First-principles data

formula & symmetry & case & functional & remark & volume [Å³ per atom] & measured \\
\hline
magnesium yttrium zirconium nitride (MgY$_2$ZrN$_4$) & I$\bar{4}$2m, tetragonal & - & LDA & - & 16 & - \\
AcHgO6I & P312 & +2% biaxial strain in the (10-10) plane & PBEsol & - & 16 & - \\
Pd2Zn3 & R-3m & - & vdW-DF-C09 & - & 14 & - \\
C2Si3 & Cm & - & r2SCAN & - & 12 & - \\
Rh-Zn-Ga compound RhZn$_2$Ga & P6$_3$/mmc, hexagonal & - & HSE06 & - & 15 & - \\
ZnCu$_2$SiSSe$_3$ & Cm, monoclinic & - & PET-OMat-S+D3(BJ) (machine-learned potential) & - & 20 & - \\
antiperovskite SnCa$_3$O & - & -1.5% uniaxial strain along [111] & r2SCAN+SOC & - & 22 & unstrained SnCa3O (Pm-3m): volume 22.59 Å³/atom (diffraction) \\
Mg-Sc-In-Ga compound MgScInGa & Pmmm, orthorhombic & - & HSE06 & - & 20 & - \\
yttrium zirconium carbide (Y$_2$ZrC$_3$) & I4/mmm, tetragonal & - & HSE06 & - & 15 & - \\
tantalum niobium carbide (Ta$_4$Nb$_2$C$_3$) & P3m1, trigonal & - & LDA & - & 13 & - \\
cadmium mercury telluride (CdHg$_2$Te$_3$) & I$\bar{4}$m2, tetragonal & - & r2SCAN+D3(BJ) & - & 35 & - \\
Zr2MoSi6 & C222 & - & r2SCAN & - & 15 & - \\
Ti6O & P-31m & -1% uniaxial strain along [11-20] & PBEsol & - & 15 & unstrained Ti6O (P-31m): volume 15.43 Å³/atom (diffraction) \\
H$_3$OCl & R3m, rhombohedral & - & HSE06+D3 & doubtful: two programs disagree under rVV10 & 12 & - \\
niobium vanadium carbide (NbVC) & Cmmm, orthorhombic & - & r2SCAN & - & 13 & - \\
KSr2O6I & R-3 & - & r2SCAN+D4 & - & 15 & - \\
Ti-W-Pt compound Ti$_3$WPt$_2$ & P4/mmm, tetragonal & - & r2SCAN & - & 16 & - \\
In$_4$B$_2$P$_3$As$_3$ & P3m1, trigonal & at 4 GPa & r2SCAN & - & 21 & - \\
cesium chloride (CsCl) & P6$_3$/mmc, hexagonal & - & PBEsol & - & 41 & CsCl (Pm-3m): volume 34.84 Å³/atom (diffraction) \\
Ga4SbAsBi2 & I-4 & - & r2SCAN & - & 29 & - \\
ordered Cd$_{0.25}$Zn$_{0.75}$Te & P$\bar{4}$m2, tetragonal & - & PET-MAD-S 1.6 (machine-learned potential) & - & 30 & - \\
InAl2PAs2 & Imm2 & - & MS1 & - & 24 & - \\
indium chloride (InCl$_3$) & R$\bar{3}$, rhombohedral & at 3 GPa & rev-vdW-DF2 & - & 23 & - \\
molybdenum sulfide (MoS$_3$) & Imma, orthorhombic & - & r2SCAN+SOC & - & 19 & - \\
ScSbSe$_3$ & P2$_1$/m, monoclinic & - & rVV10 & - & 27 & - \\
scandium gallium oxide (ScGaO$_3$) & R$\bar{3}$c, rhombohedral & - & WC & - & 10 & - \\
ordered Ge$_{0.5}$Si$_{0.5}$C & P$\bar{4}$m2, tetragonal & at 4 GPa & PET-OMAD-S (machine-learned potential) & - & 11 & - \\
ordered Sc$_{0.8}$In$_{0.2}$N & I4/m, tetragonal & - & MS1 & - & 12 & - \\
Na-Mg-La compound NaMgLa$_2$ & Pmm2, orthorhombic & - & HSE06 & - & 34 & - \\
ordered LiMg$_{0.75}$Zn$_{0.25}$As & P$\bar{4}$3m, cubic & - & PBEsol & - & 19 & - \\
ordered K$_{0.5}$Na$_{0.5}$BaBr$_3$ & R3, rhombohedral & +1.5% biaxial strain in the (0001) plane & PBEsol & - & 39 & - \\
AlIn$_2$P$_2$As & I$\bar{4}$m2, tetragonal & -0.8% biaxial strain in the (001) plane & PET-OMAD-S+D3(BJ) (machine-learned potential) & - & 24 & - \\